DFT results

high-temperature tetragonal niobium oxyphosphate, (100)-plane biaxial strain: +1.6%; WC; calculated energy gap: 3.20 eV
Ni4CaO8 [R-3m], +1.5% (0001) biaxial strain, out-of-plane dimension fixed; mBEEF; highest spin magnetic moment among all atomic sites: 1.639 μ_B
CuZnV2 [P4mm]; DFT (PBEsol) (remark: doubtful: the k-mesh, or the interpolation on it, may be too coarse); ρ(300 K): 37.7 μΩ cm
La4Te2Se2H3F [Cm]; DFT (r2SCAN); formation energy: -2.00 eV per atom
In2CdCu2Se3S2 [Cm]; DFT (LDA); formation energy: -0.51 eV per atom
AlB2-type manganese diboride [P6/mmm], +0.75% uniaxial strain parallel to [1-100]; DFT (PBEsol); density of states within about 0.4 eV of the Fermi energy: 0.269 states/eV per atom; highest Γ-point phonon frequency of the simulation cell: 896.7 cm⁻¹; highest spin magnetic moment among all atomic sites: 2.137 μ_B; elastic strain energy: 0.672 meV per atom; σ_uniaxial (tensile > 0): 4.001 GPa [experimental value: unstrained MnB2 (P6/mmm): ordered moment 2.6 μB (powder, for Mn, neutron diffraction)]
LiCsS [P4/nmm]; PET-OMAD-S (machine-learned potential); softest optical mode frequency at q = 0 (negative if unstable): 62.83 cm⁻¹
Mg3SnTe4 [P4/mmm]; PET-OMat-S (machine-learned potential) (remark: without LO-TO splitting); ω_max(Γ): 199 cm⁻¹